Measurements on unstrained MgLa2TiO6 (P21/c) find a volume of 12.10 Å³/atom (diffraction).
Q: What does PET-MAD-S 1.6 (machine-learned potential) give for MgLa2TiO6 in P21/c (+3% biaxial strain in the (001) plane)?
A: The volume is 12.6 Å³/atom.

Q: What does GFN1-xTB (tight binding) give for Ga4PAs2Sb in P3m1?
A: The volume is 24.8 Å³/atom.